PBE+D3 gives GaAlPSb (space group Pmm2, no. 25) a V/N of 24.8 Å³/atom.
CHGNet 0.3.0 (machine-learned potential) predicts that a 2D sheet of TiSe₂ (remark: without LO-TO splitting) has a highest optical phonon frequency at Γ of 236 1/cm.
r²SCAN gives CoTiNi₂Ge₄ (space group Pm, no. 6) ((100) in-plane biaxial strain of +3%, no out-of-plane cell relaxation) a mean density of states in a window of roughly ±0.2 eV centred on E_F of 0.453 states/eV per atom.
PBEsol gives TiO₂ (space group P3₂21, no. 154) ((0001)-plane biaxial strain: -0.8%) a V/N of 19.6 Å³/atom. As measured, unstrained TiO2 (P42/mnm) has a volume of 10.41 Å³/atom (diffraction).
PBEsol predicts that Al has a compression modulus of 83 GPa. In the lab, it shows a bulk modulus of 72.2 GPa (fcc, 298 K).
r2SCAN+D3(BJ) predicts that CsCu₃S₂ (space group P3̄m1, no. 164) (uniaxial strain ε = -3% along [11̄00]) has a computed smallest direct gap of 1.932 eV.
LAK gives Ta₂O₅ (space group Pmmn, no. 59) (same cell size and shape as V₂O₅) (remark: doubtful) a conduction-band effective mass of 1.25 mₑ.
GFN1-xTB (tight binding) gives NbWS₄ (space group P6̄m2, no. 187) ((0001)-plane biaxial strain: +1.5%) a V/N of 17.2 Å³/atom.
revPBE predicts that L10 FePd (space group P4/mmm, no. 123) has a mean density of states in a window of roughly ±0.2 eV centred on E_F of 0.679 states/eV per atom, a Fermi-surface average of v_F of 4.726 10⁵ m/s, a degree of spin polarisation around E_F of -61.05 % and a largest atomic spin magnetic moment of 3.034 Bohr magnetons. As measured, it has an ordered moment of 3.01 μB (for Fe, extrapolated from room temperature to 0 K, by neutron diffraction).
SCAN predicts that a 2D sheet of MnBiSbTe₄ has an ionization potential of 4.80 eV.
revPBE predicts that WC-type MoP (under uniaxial strain of +1.6% in the [0001] direction, other dimensions fixed) has a mean density of states in a window of roughly ±0.2 eV centred on E_F of 0.383 states/eV per atom and a Fermi-surface average of v_F of 6.312 10⁵ m/s.
WC gives Hg2STe (space group P4/mmm) (on the lattice of Eu2STe) a computed energy gap of 0.00 eV.
PBE gives CrMn₃O₈ (space group C2/m, no. 12) a V/N of 9.4 Å³/atom.
r²SCAN gives Mo2GaC MAX phase (space group P63/mmc) (+2.4% biaxial strain in the (0001) plane, other dimensions held) a mean density of states in a window of roughly ±0.2 eV centred on E_F of 0.569 states/eV per atom.
LDA predicts that SnGe₃Se₄ (space group Pm, no. 6) (under uniaxial strain of +2% in the [100] direction, other dimensions fixed) has a computed energy gap of 0.58 eV.
PBEsol predicts that W₂GeSiO₈ (space group I4̄, no. 82) has a V/N of 10.1 Å³/atom.
PBEsol gives TaNbC (space group P3m1, no. 156) ((112̄0)-plane biaxial strain: +1.5%) a strain component in the direction normal to (112̄0) of -0.935 %.
RPBE gives Sr₂ZrSnO₆ (space group P4/mmm, no. 123) (remark: doubtful: it includes the strain energy of another functional's geometry) an energy per atom referenced to the Amm2 structure of -0.11 meV atom⁻¹.
PBEsol predicts that Ti2SnMoS8 (space group C2/m) has a V/N of 19.8 Å³/atom.
PET-OMat-S (machine-learned potential) gives MgGa₂C₂ (space group P6̄m2, no. 187) an E_form of 0.78 eV atom⁻¹.
PBEsol predicts that NiO (space group R3̄m, no. 166) ((112̄0)-plane biaxial strain: +2%) (remark: doubtful) has an orientationally averaged effective hole mass (harmonic average) of 0.794 mₑ. In experiments on unstrained NiO (rocksalt, Fm-3m), the hole mass is 6 m_e.
r²SCAN predicts that Sr₃In₃Si₂TaO₁₄ (space group P321, no. 150) (remark: doubtful: the cell is unstable against strain in DFT) has an elastic modulus C44 of 13.41 GPa, a ν_VRH of 0.419, a polycrystalline longitudinal elastic wave velocity v_l of 4.706 km/s, an isotropic aggregate V_S of 1.761 km/s and a θ_D from elastic constants of 244.2 K.
HSE06+D3(BJ)-ATM gives Cu₂GaScO₄ (space group P3̄m1, no. 164) (same cell size and shape as Cu₂GaAlO₄) a computed energy gap of 3.05 eV.
HSE06 predicts that tetragonal BaTiO₃ (external pressure of 8 GPa) has a computed smallest direct gap of 3.378 eV. As measured, BaTiO3 (tetragonal, P4mm) at ambient pressure has a smallest direct gap of 3.13 eV (single crystal, 298 K, from k^2 extrapolation, optical absorption edge).